FeB-type hafnium monosilicide, neutral O in an interstitial position, 32-atom simulation cell / DFT-PBEsol / displacement d_max of the most displaced host atom 0.152 Å
HfTiS4 (No. 15), isolated sheet, 1L nanosheet / PET-OMat-S+D3(BJ) (machine-learned potential) / energy of cleavage 0.44 J m⁻²
(110)-oriented IrMn surface (No. 123), 3.7 Å thin film / DFT-PBE / work function Φ 4.66 eV
(11-20)-oriented AlBN2 surface (No. 160), 7.1 Å thin film / rSCAN / electron affinity χ 2.52 eV
(100)-oriented zirconia surface (No. 137), 16.3 Å thin film / DFT-PBE / average nearest-neighbor distance ⟨dNN⟩ 2.059 Å / extent of the slab's atomic coordinates along the surface normal 14.87 Å / shortest interatomic contact 2.020 Å
(11-20)-oriented Ga2PSb surface (No. 156), 4.1 Å thin film / DFT-PBEsol (remark: doubtful: it includes the strain energy of another functional's geometry) / surface formation energy 0.44 J m⁻²
(110)-oriented Ta3NbC4 surface (No. 123), 6.7 Å thin film / DFT-PBE / work function Φ 3.46 eV
zinc-blende tin carbide / DFT-PBE / computed Eg 0.59 eV
SnSi5 (No. 10), substitutional Bi on the Sn site, 1-in-4 replacement / DFT-PBE / unit-cell edge length a 5.640 Å / lattice constant b 4.023 Å / c 12.01 Å / average bond length at the dopant site (4 nearest neighbors) 2.737 Å / volume change per atom 0.478 %
Ga2TeSe (No. 160), isolated sheet, number of layers: 3 / DFT (LDA) (remark: doubtful) / VBM depth below vacuum 4.75 eV
L10 CoPt / EAM (force field) / V/N 12.9 Å3/atom [experiment: volume = 13.34 Å³/atom (diffraction)]
Ir4Pd4Ge3Si5 (No. 6) / DFT-PBEsol / computed Eg 0.00 eV
(100)-oriented T′-phase lanthanum cuprate surface, 7.9 Å thin film / DFT-PBEsol / work function Φ 4.62 eV
MgZnTe2 (No. 8), substitutional Ag on the Mg site (site 1 of 2), 25% Ag doping / DFT-PBE / computed maximum gap around the Fermi energy 1.311 eV / computed E_LUMO − E_HOMO 0.000 eV
Ag (Fm-3m), (001) surface, 10.1 Å film / DFT-PBEsol / average nearest-neighbor distance ⟨dNN⟩ 2.843 Å / extent of the slab's atomic coordinates along the surface normal 8.046 Å / shortest interatomic contact 2.837 Å
InGaSe2 (No. 186), isolated sheet, 1L nanosheet / HSE06@PBE (remark: doubtful) / VBM depth below vacuum 6.51 eV
ZrSnS4 (No. 164) / DFT-HSE06 / computed maximum gap around the Fermi energy 1.740 eV / computed E_LUMO − E_HOMO 1.740 eV
HfTiSn2S8 (No. 12), substitutional N on the S site (next to 1 Hf and 2 Sn), 6.25% N doping / DFT (LDA) / computed E_LUMO − E_HOMO 0.000 eV
ScTi3N4 (No. 221), neutral N vacancy defect (next to 2 Sc and 4 Ti), 32-atom cell, chemical potentials of the pure elements / DFT-PBE / ΔEf 2.87 eV
Al3Sb2P (No. 36) / DFT-PBEsol / computed Eg 1.23 eV
cubic tin telluride, neutral Sn-on-Te antisite defect, 32-atom supercell, Te-rich conditions / DFT-PBE (remark: doubtful: it includes the strain energy of another functional's geometry) / ΔEf 1.78 eV
CaCdF4 (No. 59) / DFT-PBE (remark: without LO-TO splitting) / highest optical phonon frequency at Γ 377 cm⁻¹
indium disilicate (No. 12) / PBE+D3(BJ) / V/N 12.3 Å3/atom [experiment: volume = 11.89 Å³/atom (300 K, diffraction)]
alpha-lithium metaborate, neutral O vacancy defect (3-fold site), 32-atom cell, chemical potentials of the pure elements / rSCAN (remark: doubtful: it includes the strain energy of another functional's geometry) / ΔEf 6.30 eV
Cu2O (Pn-3m) / DFT-PBEsol / unit-cell edge length a 4.231 Å [experiment: a = 4.27 Å]
AgBiMo2O8 (No. 82) / MACE-MPA-0 (machine-learned potential) / maximum phonon frequency at Γ (simulation cell) 831.1 cm⁻¹
(11-20)-oriented GeSi3 surface (No. 160), 3.9 Å thick hydrogen-passivated film / DFT-PBEsol / VBM depth below vacuum 5.02 eV
copper metasilicate (No. 51), isolated sheet, number of layers: 2 / PBE+D3(BJ) (remark: not the ground state; doubtful) / computed Eg 0.30 eV [experiment: bulk CuSiO3 (dehydrated dioptase, R-3): band gap = 3.52 eV (powder, 300 K, UV-VIS reflectance)]
(11-20)-oriented Cd2ZnTe3 surface (No. 156), 6.8 Å thin film / AM05 / electron affinity χ 3.56 eV
RuCoGa2 (P4/mmm), (110) surface, 6.2 Å film / DFT (LDA) / N(EF) 1.271 states/eV per atom
(11-20)-oriented IGZO surface (No. 160), 8.2 Å thin film / DFT-PBEsol / computed Eg 1.37 eV [experiment: bulk InGaZnO4 (R-3m): band gap = 3.27 eV (powder, optical gap)]
Na2Be2O3 (P21/c), Hg substituting for Na, 1 in 8 / DFT-PBEsol / energy of substitution 4.27 eV